First-principles data

With r²SCAN, we obtain for the (100) surface of SrCuNiF6 (C2) (5.4 Å film) a maximum atom-resolved spin moment of 1.710 Bohr magnetons.
With HISS, we obtain for the (100) surface of BaLaFeO4 (I4mm) (5.6 Å film) a maximum atom-resolved spin moment of 4.152 Bohr magnetons.
With TM, we obtain for a freestanding sheet of rhombohedral NiPSe₃ (nickel phosphorus triselenide) (R-3, no. 148) (2-layer) (remark: not the ground state) a maximum atom-resolved spin moment of 1.297 Bohr magnetons.
Calculations on triclinic Co₂As₂O₇ (cobalt(II) pyroarsenate) (P1, no. 1) with r²SCAN (remark: not the ground state) yield a maximum atom-resolved spin moment of 2.703 Bohr magnetons.
Calculations on a Ge_O center (site 4 of 5) in monoclinic indium orthovanadate (C2/m, no. 12) (substitution level 1/16) with LDA (remark: doubtful: differences from other cells or methods may come from unequal k-meshes, smearings or other settings) yield a maximum atom-resolved spin moment of 1.025 Bohr magnetons.
Calculations on Sb substituting for Ni (6-fold site) in Ni2Mo3O8 (P63mc) (1 in 4) with GGA-PBEsol (remark: doubtful: the cells may differ in a second way, such as a distortion that only some of them made, so their differences needn't come from the stated change) yield a maximum atom-resolved spin moment of 1.453 Bohr magnetons.
With r2SCAN+D3(BJ), we obtain for Hf substituting for La in LaAl3O6 (C2/c) (1 in 4) (remark: doubtful: differences from other cells or methods may come from unequal k-meshes, smearings or other settings) a maximum atom-resolved spin moment of 0.380 Bohr magnetons.
Calculations on trigonal SnV₂O₆(11-20) surface (P-31m, no. 162) (7.3 Å thick) with r²SCAN yield a maximum atom-resolved spin moment of 0.000 Bohr magnetons.
Calculations on trigonal PtCo₂Fe₃(10-10) surface (P-3m1, no. 164) (3.5 Å thick) with GGA-PBEsol (remark: doubtful: the result may have an error that comes from the set-up or the analysis) yield a maximum atom-resolved spin moment of 2.962 Bohr magnetons.
With MS0, we obtain for NiF3 (R-3) a maximum atom-resolved spin moment of 1.375 Bohr magnetons.
Calculations on VGeO4 (I41md) with LAK yield a maximum atom-resolved spin moment of 1.020 Bohr magnetons.
With HSE, we obtain for rhombohedral chromic chloride a maximum atom-resolved spin moment of 3.007 Bohr magnetons. In experiments on it, the ordered moment is 2.86 μB (single crystal, for Cr, 5.5 K, single-crystal neutron diffraction).